First-principles data

LAK gives Cs<sub>2</sub>HfBr<sub>5</sub>I [I4mm, #107] (biaxial ε<sub>∥</sub> = -1%, (110) plane) a computed direct band gap of 3.297 eV. MACE-MPA-0 (machine-learned potential) gives WCu<sub>7</sub> [Fm-3m, #225] a bulk modulus B of 151 GPa. GFN1-xTB (tight binding) predicts that Ge5Si7C4 [Pm] (at 5 GPa) has a volume per atom of 16.1 A^3/atom. PBEsol gives PtCuPTe<sub>2</sub> [Cmc2<sub>1</sub>, #36] a lowest q = 0 optical phonon frequency ν<sub>opt</sub> (minus sign if imaginary) of 49.62 1/cm. MACE-MPA-0 (machine-learned potential) predicts that La5CoSn [P4/mmm] (-2.4% biaxial strain in the (001) plane) has an E(ε) − E(0) of 7.951 meV/atom and an average in-plane normal stress (+ tensile, − compressive) of -1.917 GPa. As measured, SrHfO3 (Pnma) has a band gap of 6.1 eV (film, spectroscopic ellipsometry). HSE06 gives SrHfO<sub>3</sub> [Cmcm, #63] a computed direct band gap of 4.936 eV. PBEsol predicts that Y<sub>5</sub>ScIn<sub>2</sub>O<sub>2</sub> [Amm2, #38] has a formation energy of -1.46 eV/atom. PBEsol predicts that Y<sub>8</sub>C<sub>2</sub>BiPb<sub>3</sub> [Amm2, #38] (biaxial ε<sub>∥</sub> = -0.8%, (001) plane) has a volume per atom of 25.4 A^3/atom. When unstrained C14H12Cl6Si2 (P-1) is measured, the volume is 13.78 Å³/atom (293 K, diffraction). HSE06+D3 predicts that C14H12Cl6Si2 [P-1] (+1.5% biaxial strain in the (001) plane) has a volume per atom of 13.9 A^3/atom. optB88-vdW predicts that Rb<sub>2</sub>TeCl<sub>4</sub>Br<sub>2</sub> [I4/mmm, #139] has a lowest q = 0 optical phonon frequency ν<sub>opt</sub> (minus sign if imaginary) of -28.45 1/cm. r2SCAN predicts that KLi<sub>2</sub>LaBr<sub>6</sub> [R3, #146] (remark: doubtful) has a direction-averaged hole mass m<sub>h</sub> (harmonic mean) of 2.394 m₀. PBEsol gives rhombohedral SSeSn2Te2Zn2 [No. 160] a DOS near E<sub>F</sub> (about ±0.2 eV) of 0.124 states/eV per atom. LDA predicts that IBr<sub>3</sub> [P-1, #2] (P = 2 GPa) (remark: doubtful) has an average electron effective mass of 0.29 m₀. OFR2 predicts that V<sub>3</sub>PbC [Cmcm, #63] has a volume per atom of 14.1 A^3/atom. PET-OMat-S (machine-learned potential) gives V<sub>9</sub>Mo<sub>4</sub> [R-3m, #166] a volume per atom of 14.3 A^3/atom. PET-OMat-S (machine-learned potential) gives Cu<sub>3</sub>BiSe<sub>4</sub> [I-42m, #121] a stiffness matrix element C44 of 16.16 GPa, a ν (Hill average) of 0.405, a longitudinal wave speed c<sub>L</sub> in a polycrystal of 3.437 km/s, an isotropic aggregate V<sub>S</sub> of 1.375 km/s and a Θ<sub>D</sub> (elastic) of 160.9 K. PET-OMat-S (machine-learned potential) gives Zr3Ni4Ge2Si2 [Immm] (+3% biaxial strain in the (010) plane) an E(ε) − E(0) of 22.82 meV/atom and an average in-plane normal stress (+ tensile, − compressive) of 7.784 GPa. PET-OMat-S (machine-learned potential) gives Cd3SbI3 [Pm-3m] (remark: without LO-TO splitting) a highest-frequency Γ mode without LO–TO splitting of 92 1/cm. PET-OMat-S (machine-learned potential) gives Cr<sub>3</sub>W<sub>6</sub>Re<sub>2</sub> [C2/m, #12] a lowest q = 0 optical phonon frequency ν<sub>opt</sub> (minus sign if imaginary) of 55.83 1/cm. PET-OMat-S (machine-learned potential) gives IrCo<sub>2</sub>Ni<sub>8</sub> [C2/m, #12] (uniaxial strain ∥ [010]: -1%) an E(ε) − E(0) of 0.529 meV/atom and a uniaxial tensile stress (negative in compression) of -1.503 GPa. PBEsol gives CsClF<sub>2</sub> [R-3m, #166] an average electron effective mass of 1.42 m₀. HSEsol gives Rb<sub>3</sub>RhH<sub>6</sub> [Fm-3m, #225] a volume per atom of 15.9 A^3/atom. GW (G0W0@PBEsol) predicts that C<sub>38</sub>H<sub>22</sub> [P2<sub>1</sub>/c, #14] has a computed energy gap of 2.62 eV. PBEsol predicts that YCu<sub>4</sub>Al<sub>2</sub> [I4/mmm, #139] (biaxial ε<sub>∥</sub> = -2.4%, (001) plane) has a DOS near E<sub>F</sub> (about ±0.2 eV) of 0.375 states/eV per atom, an E(ε) − E(0) of 16.32 meV/atom and an average in-plane normal stress (+ tensile, − compressive) of -7.723 GPa. SevenNet-l3i5+D3(BJ) (machine-learned potential) gives HfP2O6F2 [P-3m1] a shear modulus (VRH average) of 28.43 GPa, a Young's modulus E in the Hill approximation of 67.74 GPa and a ν (Hill average) of 0.192. PET-OMat-S (machine-learned potential) gives full-Heusler VCo<sub>2</sub>Ga a longitudinal wave speed c<sub>L</sub> in a polycrystal of 6.470 km/s, an isotropic aggregate V<sub>S</sub> of 3.664 km/s and a Θ<sub>D</sub> (elastic) of 530.5 K. rev-vdW-DF2 predicts that MoSbBi [C2/m] (remark: doubtful: it relaxed to a cell whose proportions differ from the given one's by over 8%) has a formation energy of 0.08 eV/atom. Experiment gives Sr2NiTeO6 (C2/m) a band gap of 3.71 eV (powder, 298 K, diffuse reflectance). HSE06 gives Sr2NiTeO6 [I4/m] (remark: not the ground state) a computed energy gap of 3.60 eV. In experiments on CuGeO3 (Pmma), the volume is 11.95 Å³/atom (diffraction). r2SCAN predicts that CuGeO<sub>3</sub> [R3c, #161] has a volume per atom of 9.5 A^3/atom. PBEsol predicts that Sn<sub>3</sub>Mn<sub>3</sub>Se<sub>2</sub>Te<sub>4</sub> [P3m1, #156] has a density ρ of 5.005 g/cc, an average nearest-neighbour interatomic distance of 2.702 Å, a lattice parameter a of 4.169 Å, a length of lattice vector c of 26.21 Å and a mean bond length between the Sn site and its 4 nearest neighbours of 3.017 Å. N12 predicts that V<sub>3</sub>W<sub>2</sub>C<sub>2</sub>N<sub>3</sub> [R3m, #160] (remark: doubtful: it includes the strain energy of another functional's geometry) has a formation energy of -0.34 eV/atom. HSE06 predicts that PbHfSiO<sub>5</sub> [C2/c, #15] (biaxial ε<sub>∥</sub> = -0.75%, (100) plane) has a computed energy gap of 4.67 eV.